Calculated properties

* ordered ReS₁.₅Se₀.₅, ultrathin sheet: DFT (LDA) (remark: doubtful) WF 4.52 eV
* ZrHf₂C₃ (P3̄m1, No. 164), cell parameters taken from ZrTa₂C₃: DFT-PBE average DOS within approximately ±0.2 eV of the Fermi level 0.138 states/eV per atom
* PtTe2, sheet, +1.5% uniaxial strain along a shortest lattice vector: PBE0@PBE theoretical band gap Eg 1.56 eV
* willemite-II silicon nitride, under 5 GPa pressure: DFT-PBE (remark: without LO-TO splitting) maximum zone-center phonon frequency (no LO-TO splitting) 929 cm⁻¹; vs expt.: Si3N4 (P63/m) at ambient pressure: highest zone-centre phonon 1047 cm⁻¹ (Raman)
* GaTe, sheet, +1% uniaxial strain in its plane, at right angles to a shortest lattice vector: HSE06@PBE E_vac − E_CBM 3.19 eV
* GaBAsSb (R3m, No. 160), cell parameters taken from GaBPSb: rev-vdW-DF2 average DOS within approximately ±0.2 eV of the Fermi level 0.406 states/eV per atom
* InBiS₂ (P6̄m2, No. 187), under 1.5 GPa pressure: DFT-PBE volume 29.0 A^3/atom
* Hf₂Zr₂CN₃ (Imm2, No. 44), biaxial ε∥ = +1%, (010) plane: PET-OMAD-S (machine-learned potential) E_strain 4.149 meV atom⁻¹, ⟨σ∥⟩ (tension positive) 5.505 GPa
* bismuth oxytelluride (I4/mmm, No. 139): DFT (LDA) average DOS within approximately ±0.2 eV of the Fermi level 0.048 states/eV per atom
* ScNbAs₂ (P6̄m2, No. 187): SevenNet-0+D3(BJ) (machine-learned potential) GH 31.70 GPa, E_VRH 87.07 GPa, elastic tensor component C11 132.8 GPa, elastic tensor component C12 95.65 GPa, elastic tensor component C13 107.5 GPa, elastic tensor component C33 157.4 GPa
* MgZn₂O₃ (P3m1, No. 156), biaxial ε∥ = -4.5%, (101̄0) plane: DFT-PBE electron band mass 0.23 m_e
* ordered In₀.₅Ga₀.₅As (P3m1, No. 156): PBE0 theoretical lowest direct band-gap energy E_dir 1.027 eV; vs expt.: In0.5Ga0.5As (alloy, F-43m): band gap 0.72 eV (polycrystal, 300 K, direct, n = 5e16 to 2.5e18 cm-3, photoconductivity)